Computed values

PBEsol predicts that Cs3CuO [P63/mmc] (-0.5% uniaxial strain along [1-100]) has a volume of 36.4 Å³ per atom.

PET-OMAD-S (machine-learned potential) predicts that GeSiN2O [P21] has a volume of 12.9 Å³ per atom.

PET-MAD-S 1.6 (machine-learned potential) predicts that zincblende gallium(III) nitride [F-43m] (under biaxial strain of +1% in the (001) plane) has a volume of 11.5 Å³ per atom. Measurements on unstrained GaN (P63mc) find a volume of 11.52 Å³/atom (diffraction).

PBEsol gives Sc2InAlN4 [R-3m] a volume of 10.8 Å³ per atom.

LDA gives H2CdO2 [P-3m1] (under biaxial strain of -2.4% in the (0001) plane) a volume of 8.7 Å³ per atom. When unstrained H2CdO2 (Cm) is measured, the volume is 9.85 Å³/atom (diffraction).

PET-MAD-S 1.6+D3(BJ) (machine-learned potential) gives ordered MoS0.75Se1.25 [P3m1] (P3m1 ordering, 10% unlike pairs) a volume of 19.5 Å³ per atom.

GFN1-xTB (tight binding) gives ordered Si0.5Ge0.5 [Cc] (under biaxial strain of -2% in the (010) plane) a volume of 22.6 Å³ per atom.

PBE gives ZrSi5N8 [Pm] a volume of 11.7 Å³ per atom.